Computed values

Formula & Space group & Case & Theory & Result & lab value \\
\hline
SiCO4 & P2 & biaxial ε_∥ = -3.6%, (010) plane & PBEsol & a-axis lattice constant 4.773 Å; b-axis lattice constant 4.499 Å; length of lattice vector c 7.649 Å; ρ 3.158 g/cm3; avg. NN distance r_NN 1.434 Å; min. C–1NN distance 1.353 Å & - \\
WTiV2O8 & P2/m & pressure: 2 GPa & PBE & a-axis lattice constant 4.677 Å; b-axis lattice constant 2.898 Å; length of lattice vector c 9.354 Å; ρ 6.046 g/cm3; avg. NN distance r_NN 1.935 Å; min. V–1NN distance 1.901 Å & - \\
CrNiSe2 & P-3m1 & ε_[1-100] = +0.8%, uniaxial & PBEsol & a-axis lattice constant 3.613 Å; length of lattice vector c 5.530 Å; ρ 7.170 g/cm3; avg. NN distance r_NN 2.485 Å; min. Se–1NN distance 2.474 Å; longest Se bond length in the first coordination shell 2.521 Å & - \\
Sc3AlN4 & Cmmm & ε_[001] = -1%, uniaxial & LDA & a-axis lattice constant 6.135 Å; b-axis lattice constant 8.762 Å; length of lattice vector c 3.045 Å; ρ 4.421 g/cm3; avg. NN distance r_NN 2.145 Å; min. Sc–1NN distance 2.161 Å & - \\
PtCu & P3m1 & biaxial ε_∥ = +1.5%, (0001) plane & r2SCAN & a-axis lattice constant 2.747 Å; length of lattice vector c 12.75 Å; ρ 15.47 g/cm3; avg. NN distance r_NN 2.583 Å; min. Pt–1NN distance 2.622 Å; longest Pt bond length in the first coordination shell 2.887 Å & unstrained PtCu (rhombohedral mineral, R-3m): density 15.63 g/cm³ (calculated from X-ray cell) \\
ZnS (zinc(II) sulfide) & P63mc & biaxial ε_∥ = +0.8%, (11-20) plane & PBEsol & a-axis lattice constant 3.805 Å; length of lattice vector c 49.91 Å; ρ 4.167 g/cm3; avg. NN distance r_NN 2.325 Å; min. Zn–1NN distance 2.324 Å; longest Zn bond length in the first coordination shell 2.335 Å & unstrained ZnS (16-layer polytype, P63mc): a = 3.82, c = 50.08 Å (diffraction); unstrained ZnS (phase not stated): density 4.06 g/cm³ (single crystal, synthetic) \\
InSbSe3 & R3m & pressure: 2 GPa & PBEsol & a-axis lattice constant 4.001 Å; length of lattice vector c 25.43 Å; ρ 6.690 g/cm3; avg. NN distance r_NN 2.756 Å; min. Se–1NN distance 2.717 Å; longest Se bond length in the first coordination shell 2.981 Å & InSbSe3 (α, orthorhombic) at ambient pressure: density 6.07 g/cm³ \\
Ti2RuFeO6 & R3 & - & PBEsol & a-axis lattice constant 4.781 Å; length of lattice vector c 14.50 Å; ρ 6.052 g/cm3; avg. NN distance r_NN 1.934 Å; min. Ti–1NN distance 1.927 Å; longest Ti bond length in the first coordination shell 2.056 Å & - \\
Pd3V2Sb4 & P63/mmc & - & PBE & a-axis lattice constant 8.635 Å; length of lattice vector c 5.479 Å & - \\
ScInN2 & C2/m & - & LDA & a-axis lattice constant 10.62 Å; b-axis lattice constant 3.211 Å; length of lattice vector c 5.525 Å; ρ 6.708 g/cm3; avg. NN distance r_NN 2.236 Å; ∠(a, c) of the conventional cell 99.17 ° & - \\
ZnCdGaAl3O8 & R3m & - & PBEsol & a-axis lattice constant 5.842 Å; length of lattice vector c 14.54 Å; ρ 5.292 g/cm3; avg. NN distance r_NN 1.944 Å; min. Ga–1NN distance 1.981 Å; longest Ga bond length in the first coordination shell 2.016 Å & - \\
TiSnS4 & P-3m1 & - & PBE+D3(BJ) & a-axis lattice constant 3.532 Å; length of lattice vector c 11.38 Å; ρ 3.983 g/cm3; avg. NN distance r_NN 2.498 Å & - \\